Simulation summary

Experimentally, Ti0.5Zr0.5O2 (orthorhombic, Pbcn) has a density of 5.06 g/cm³. Calculations on ordered Ti0.5Zr0.5O2 [#166] with DFT-r2SCAN yield a lattice parameter a of 3.532 Å, a lattice parameter c of 33.77 Å, a density of 5.544 g/cm³, a mean nearest-neighbour distance of 2.080 Å, a min. O–1NN distance of 1.965 Å and a longest O–neighbour distance in the first coordination sphere of 2.549 Å.
With DFT-PBEsol, we obtain for cesium cadmium zinc oxide (Cs2CdZnO3) [#7] (biaxially strained by +3% in the (100) plane) a lattice parameter a of 6.176 Å, a length of lattice vector b of 6.705 Å, a lattice parameter c of 7.165 Å, a density of 6.126 g/cm³, a mean nearest-neighbour distance of 2.271 Å and a min. Cs–1NN distance of 2.801 Å.
With DFT-PBEsol, we obtain for Zn5S2Se2Te [#119] (+3% [001] uniaxial strain) a lattice parameter a of 3.942 Å, a lattice parameter c of 28.70 Å, a density of 5.040 g/cm³, a mean nearest-neighbour distance of 2.417 Å, a min. Se–1NN distance of 2.447 Å and a longest Se–neighbour distance in the first coordination sphere of 2.449 Å.
Measurements on TiAl (P4/mmm) find a density of 3.76 g/cm³. With DFT-r2SCAN, we obtain for TiAl [P4/nmm] a lattice parameter a of 2.831 Å, a lattice parameter c of 8.145 Å, a density of 3.807 g/cm³, a mean nearest-neighbour distance of 2.830 Å, a min. Al–1NN distance of 2.828 Å and a longest Al–neighbour distance in the first coordination sphere of 2.838 Å.
When unstrained YNbO4 (C2/c) is measured, the density is 5.52 g/cm³. Calculations on YNbO4 [P2/c] (-1.5% biaxial strain in the (010) plane) with DFT-PBE yield a lattice parameter a of 5.058 Å, a length of lattice vector b of 5.574 Å, a lattice parameter c of 5.262 Å, a density of 5.532 g/cm³, a mean nearest-neighbour distance of 1.968 Å and a min. O–1NN distance of 1.863 Å.
With DFT-PBEsol, we obtain for Hf2TiO6 [P-3m1] a lattice parameter a of 3.528 Å, a lattice parameter c of 8.496 Å, a density of 9.084 g/cm³, a mean nearest-neighbour distance of 2.105 Å, a min. Ti–1NN distance of 2.021 Å and a longest Ti–neighbour distance in the first coordination sphere of 2.126 Å.
With DFT-PBEsol, we obtain for barium titanium niobium sulfide (Ba2TiNbS6) [#164] a lattice parameter a of 6.742 Å, a lattice parameter c of 5.686 Å, a density of 4.510 g/cm³ and a mean nearest-neighbour distance of 2.621 Å.
With DFT-PBEsol, we obtain for chromium titanium hafnium nitride (CrTiHfN3) [#107] a lattice parameter a of 3.057 Å, a lattice parameter c of 12.82 Å, a density of 8.878 g/cm³, a mean nearest-neighbour distance of 2.037 Å, a min. N–1NN distance of 1.957 Å and a longest N–neighbour distance in the first coordination sphere of 2.295 Å.
When SiC (moissanite (hexagonal), P63mc) is measured, the density is 3.2 g/cm³. With DFT-r2SCAN, we obtain for carborundum [#25] a lattice parameter a of 2.896 Å, a length of lattice vector b of 6.732 Å, a lattice parameter c of 4.360 Å, a density of 3.133 g/cm³, a mean nearest-neighbour distance of 1.822 Å and a min. C–1NN distance of 1.598 Å.
With DFT-PBE, we obtain for titanium niobium germanide (TiNbGe4) [#22] (biaxially strained by -4.5% in the (001) plane) a lattice parameter a of 4.826 Å, a length of lattice vector b of 8.309 Å, a lattice parameter c of 9.116 Å, a density of 7.838 g/cm³, a mean nearest-neighbour distance of 2.662 Å and a min. Nb–1NN distance of 2.683 Å.
With DFT-PBEsol, we obtain for indium gallium nitride (InGa2N3) [#119] (-2% [001] uniaxial strain) a lattice parameter a of 3.308 Å, a lattice parameter c of 13.79 Å, a density of 6.521 g/cm³, a mean nearest-neighbour distance of 1.988 Å, a min. N–1NN distance of 1.958 Å and a longest N–neighbour distance in the first coordination sphere of 2.128 Å.
Calculations on GaAl2P2As [Imm2] with DFT-PBEsol yield a lattice parameter a of 3.916 Å, a length of lattice vector b of 11.73 Å, a lattice parameter c of 5.525 Å, a density of 3.408 g/cm³ and a mean nearest-neighbour distance of 2.377 Å.
With DFT-PBE, we obtain for Si6CGe5 [#156] (at a pressure of 4 GPa) a lattice parameter a of 3.785 Å, a lattice parameter c of 18.63 Å, a density of 3.904 g/cm³, a mean nearest-neighbour distance of 2.265 Å, a min. Si–1NN distance of 1.896 Å and a longest Si–neighbour distance in the first coordination sphere of 2.385 Å.
With DFT-PBEsol, we obtain for Nb2CN [#164] (P-3m1 ordered phase, 25% dissimilar pairs) a lattice parameter a of 3.013 Å, a lattice parameter c of 16.29 Å, a density of 8.242 g/cm³ and a mean nearest-neighbour distance of 2.199 Å.
When SiO2 (C2221) is measured, a = 5.034, b = 8.755, c = 8.212 Å (diffraction, on the paper's own axes). When unstrained SiO2 (α-tridymite, C2221) is measured, the density is 2.26 g/cm³ (natural mineral). With DFT-PBEsol, we obtain for orthorhombic tridymite (silicon dioxide) [#20] (+3% [010] uniaxial strain) a lattice parameter a of 4.997 Å, a length of lattice vector b of 9.136 Å, a lattice parameter c of 8.235 Å, a density of 2.123 g/cm³, a mean nearest-neighbour distance of 1.616 Å and a min. Si–1NN distance of 1.611 Å.
With DFT-PBE, we obtain for Na2CaOF2 [#123] (+1% [001] uniaxial strain) a lattice parameter a of 4.697 Å, a lattice parameter c of 4.641 Å, a density of 2.272 g/cm³, a mean nearest-neighbour distance of 2.320 Å, a min. Ca–1NN distance of 2.320 Å and a longest Ca–neighbour distance in the first coordination sphere of 2.348 Å.
When NdAuAl4Ge2 (R-3m) is measured, a = 4.226, c = 31.359 Å (rhombohedral, triangular Nd layers, single crystal, hexagonal setting, X-ray diffraction). Calculations on NdAuAl4Ge2 [R-3m] with DFT-PBE yield a lattice parameter a of 4.249 Å, a lattice parameter c of 31.98 Å, a density of 5.921 g/cm³, a mean nearest-neighbour distance of 2.656 Å, a min. Nd–1NN distance of 3.071 Å and a longest Nd–neighbour distance in the first coordination sphere of 3.071 Å.
Calculations on niobium molybdenum carbide (Nb3Mo3C4) [#99] (at a pressure of 2.5 GPa) with DFT-r2SCAN yield a lattice parameter a of 3.124 Å, a lattice parameter c of 12.49 Å, a density of 8.370 g/cm³ and a mean nearest-neighbour distance of 2.100 Å.
Experimentally, MoP (P-6m2) has a = 3.226 Å (WC-type hexagonal, single crystal, 300 K, single-crystal X-ray diffraction) and a density of 7.34 g/cm³ (hexagonal, 298 K). Calculations on MoP [P-6m2] with DFT-PBE yield a lattice parameter a of 3.243 Å, a lattice parameter c of 3.196 Å, a density of 7.240 g/cm³, a mean nearest-neighbour distance of 2.462 Å, a min. P–1NN distance of 2.462 Å and a longest P–neighbour distance in the first coordination sphere of 2.462 Å.
In the lab, Li2SiO3 (Cmc21) shows a = 9.394, b = 5.404, c = 4.649 Å (298 K, diffraction, on the paper's own axes) and a density of 2.52 g/cm³. Calculations on dilithium metasilicate [#36] with DFT-PBEsol yield a lattice parameter a of 9.391 Å, a length of lattice vector b of 5.383 Å, a lattice parameter c of 4.666 Å, a density of 2.534 g/cm³ and a mean nearest-neighbour distance of 1.726 Å.
With DFT-r2SCAN, we obtain for MgCdZn2Si2O8 [#5] (biaxially strained by -0.5% in the (010) plane) a lattice parameter a of 9.602 Å, a length of lattice vector b of 7.084 Å, a lattice parameter c of 6.549 Å, a density of 4.470 g/cm³, a mean nearest-neighbour distance of 1.742 Å and a min. Cd–1NN distance of 2.134 Å.
With DFT-r2SCAN, we obtain for hafnium titanium ruthenium oxide (HfTiRu2O8) [#10] (+2.4% [100] uniaxial strain) a lattice parameter a of 4.733 Å, a length of lattice vector b of 3.093 Å, a lattice parameter c of 9.099 Å, a density of 6.937 g/cm³, a mean nearest-neighbour distance of 1.989 Å and a min. Ti–1NN distance of 1.984 Å.
As measured, ZnS (P63mc) has a = 3.81, c = 12.46 Å (4H). As measured, ZnS (wurtzite, P63mc) has a density of 4.09 g/cm³ (natural mineral). With DFT (LDA), we obtain for 4H-zinc(II) sulfide a lattice parameter a of 3.748 Å, a lattice parameter c of 12.28 Å, a density of 4.335 g/cm³ and a mean nearest-neighbour distance of 2.296 Å.
With DFT-PBEsol, we obtain for K4TiCO6 [#5] a lattice parameter a of 11.84 Å, a length of lattice vector b of 5.925 Å, a lattice parameter c of 6.721 Å, a density of 2.646 g/cm³, a mean nearest-neighbour distance of 1.887 Å and a conventional unit cell angle β of 123.8 °.